Computed values

- AlN (space group F-43m, #216): HSE06 calculated band gap 4.6 eV [observed: band gap = 5.34 eV (zinc blende, indirect)]
- HgRuP2 (space group R3m, #160), external pressure of 3 GPa: rev-vdW-DF2 volume 21 Å³ per atom
- W2NbMoGe2Si6 (space group Pm), -1% biaxial strain in the (001) plane: PBEsol volume 14 Å³ per atom
- RbCl (space group Pm-3m), +1.2% biaxial strain in the (110) plane: GW (G₀W₀@PBEsol) calculated band gap 7.6 eV [observed: unstrained RbCl (Fm-3m): band gap = 8.29 eV]
- Cu2MnSn (space group Cmcm, #63), (100)-plane biaxial strain: -0.75%: r2SCAN lattice constant a 5.731 Å, lattice constant b 9.604 Å, lattice constant c 4.328 Å, density 8.384 g/cm³, mean distance to the nearest neighbour 2.659 Å, shortest distance from Cu to its first shell of neighbours 2.629 Å
- SnCdSeTe (space group Pmm2, #25): PBEsol lowest optical phonon at the zone centre (negative if imaginary) 42.02 cm⁻¹
- ZnSnPAs (space group I212121, #24): PET-MAD-S 1.6 (machine-learned potential) shear modulus (Hill average) 35.61 GPa, Young's modulus (Hill average) 89.65 GPa
- tetragonal PbTiO3 (space group P4mm): PBEsol volume 13 Å³ per atom [observed: volume = 12.66 Å³/atom (90 K, diffraction)]
- Ta4CrC5 (space group R-3m, #166), -1.5% equibiaxial strain in (10-10), other strain components zero: PET-OMat-S (machine-learned potential) energy relative to the unstrained cell 10.29 meV/atom, mean in-plane stress, positive in tension -10.77 GPa
- Ge3Si (space group C2/m), +1.6% biaxial strain in the (100) plane, other dimensions held: PET-OMAD-S (machine-learned potential) energy relative to the unstrained cell 5.910 meV/atom, mean in-plane stress, positive in tension 2.599 GPa
- LuAl3O6 (space group R3): SCAN volume 9 Å³ per atom
- GaAlSb2 (space group P-4m2, #115): SevenNet-0+D3(BJ) (machine-learned potential) (remark: without LO-TO splitting) top optical phonon 310 cm⁻¹